DFT results

Compound, Symmetry, System, Functional, Remark, Result, lab value
Co3Rh3Ti2, "P-4m2, No. 115", +1% isotropic strain within the (001) plane, GGA-PBE, -, density of states N(E) averaged over approximately EF ± 0.2 eV 1.220 states/eV per atom; degree of spin polarisation around EF -23.08 %; largest local magnetic moment (spin contribution) 0.872 μ_B; strain energy 1.818 meV/atom; mean in-plane stress σ∥ (positive = tensile) 2.428 GPa, -
1T-tantalum(IV) selenide, -, -, PBE+D3(BJ), -, average volume per atom 20.9 Å³/atom, TaSe2 (P63/mmc): volume = 21.67 Å³/atom (diffraction)
CSi11, "C222, No. 21", -, r2SCAN meta-GGA, -, volumetric mass density 3.122 g/cc; mean nearest-neighbour distance 2.371 Å; a-axis lattice constant 2.647 Å; length of lattice vector b 6.520 Å; c-axis lattice parameter 19.79 Å; average distance from the C site to its 6 nearest neighbors 2.314 Å, -
SnSSe, -, sheet, GGA-PBE, -, ionization energy 6.00 eV, -
wolfram (W), -, -, TPSS, -, density of states N(E) averaged over approximately EF ± 0.2 eV 0.447 states/eV per atom; Fermi-surface average of vF 8.131 10⁵ m/s; G_Hill 162.0 GPa; VRH-averaged elastic modulus E 416.0 GPa; C11 541.3 GPa; C12 211.5 GPa, "shear modulus = 153 GPa (bcc), Young's modulus = 407 GPa (bcc, 293 K), C11 = 501 GPa (bcc, single crystal, 298 K), C12 = 198 GPa (bcc)"
strontium metaplumbate (SrPbO3), "Pm-3m, No. 221", -, RPBE+D3, doubtful: it includes the strain energy of another functional's geometry, relative energy vs. the Cmcm polymorph 114.2 meV/atom, -
L10 FeNi, "P4/mmm, No. 123", pressurized to 3 GPa, WC, -, density of states N(E) averaged over approximately EF ± 0.2 eV 0.642 states/eV per atom; Fermi-surface average of vF 4.520 10⁵ m/s; degree of spin polarisation around EF -20.79 %; largest local magnetic moment (spin contribution) 2.485 μ_B, "Fe0.5Ni0.5 (alloy, Fm-3m) at ambient pressure: ordered moment = 2.6 μB (for Fe, neutron diffraction and magnetometry)"
Ruddlesden–Popper Ti3La2Na2O10, -, -, r2SCAN meta-GGA, -, mh* (harmonic average over directions) 1.542 mₑ, -